First-principles data

We ran DFT (PBE) on LiCrSSe in R3m and found that its hole effective mass (harmonic mean over directions) is 2.422 m₀ and its maximum atom-resolved spin moment is 2.952 μB.
We ran DFT (PBE) on MoRu in P-6m2 (+1.2% isotropic strain within the (0001) plane) and found that its volume per atom is 15 Å³ per atom.
When Sc3Al5N8 in Pm is calculated with DFT (PBEsol), the minimum optical phonon frequency ω_min at the Γ point (imaginary modes negative) is 135.9 cm-1, the mean clamped-ion dielectric constant is 5.568 and the zero-frequency electronic refractive index (directional average) is 2.360.
When Fe3Co2Ni in P-3m1 is calculated with PW91, the total magnetic moment per atom is 2.1 μ_B/atom.
We ran DFT (PBE) on TiTaMo6 in P4/mmm (at 1.5 GPa) and found that its ΔV/V is -0.636 %.
When cubic strontium molybdate(IV) in Pm-3m (lattice fixed to that of BaMoO3) is calculated with SevenNet-0 (machine-learned potential), the second-order elastic constant C11 is 136.7 GPa, the second-order elastic constant C12 is 142.1 GPa and the second-order elastic constant C44 is 31.57 GPa.
We ran RPBE on YbReMnSb2 in P3m1 and found that its electronic density of states near the Fermi level (within about 0.2 eV) is 0.976 states/eV per atom, its spin polarisation near the Fermi level is 50.54 % and its maximum atom-resolved spin moment is 3.193 μB.
When Cd2PCl in P3m1 (lattice fixed to that of Cd2AsCl) is calculated with PET-OMat-S (machine-learned potential), the minimum optical phonon frequency ω_min at the Γ point (imaginary modes negative) is 33.17 cm-1.
When SnGe3Si8 in P3m1 is calculated with DFT (PBEsol), the calculated energy gap is 0.0 eV.
When unstrained TiO2 (anatase, I41/amd) is measured, the smallest direct gap is 3.5 eV. We ran DFT-LDA on anatase TiO2 in I41/amd (-3% biaxial strain in the (110) plane) and found that its calculated smallest direct gap is 2.287 eV.
In experiments on SrCl2 (Fm-3m), the shear modulus is 16.1 GPa (fluorite), the C11 is 70.2 GPa, the C12 is 16.4 GPa (195 K, ultrasonic pulse echo) and the C44 is 9.72 GPa. When fluorite-type strontium chloride is calculated with DFT (PBE), the G_VRH is 13.19 GPa, the isotropic Young's modulus in the Voigt–Reuss–Hill (VRH) scheme is 35.00 GPa, the second-order elastic constant C11 is 66.59 GPa, the second-order elastic constant C12 is 17.33 GPa and the second-order elastic constant C44 is 8.44 GPa.
We ran PET-OMat-S (machine-learned potential) on CdNiO2 in R-3m (+2.4% isotropic strain within the (0001) plane) and found that its volume per atom is 12 Å³ per atom.
We ran DFT (PBE) on Ge2ZrTiO6 in P4/mmm (P = 4 GPa) and found that its ΔV/V is -2.301 %.
When zinc-blende ZnS (+2% equibiaxial strain in (111), other strain components zero) is calculated with PET-OMAD-S+D3(BJ) (machine-learned potential), the E(ε) − E(0) is 8.787 meV/atom and the average in-plane stress (tensile positive) is 3.591 GPa.
We ran DFT (PBE) on CsRbBa2Cl6 in P4/mmm and found that its E_f is -2.3 eV per atom.
We ran PBE+D3(BJ) on HfZrS2Se2 in Cm (ε_[001] = +1.5%, uniaxial) and found that its unit-cell edge length a is 13.45 Å, its length of lattice vector b is 3.664 Å, its c-axis lattice parameter is 6.451 Å, its volumetric mass density is 5.867 g/cc, its mean nearest-neighbour (NN) spacing is 2.586 Å and its shortest Se–neighbor distance in the first coordination shell is 2.671 Å.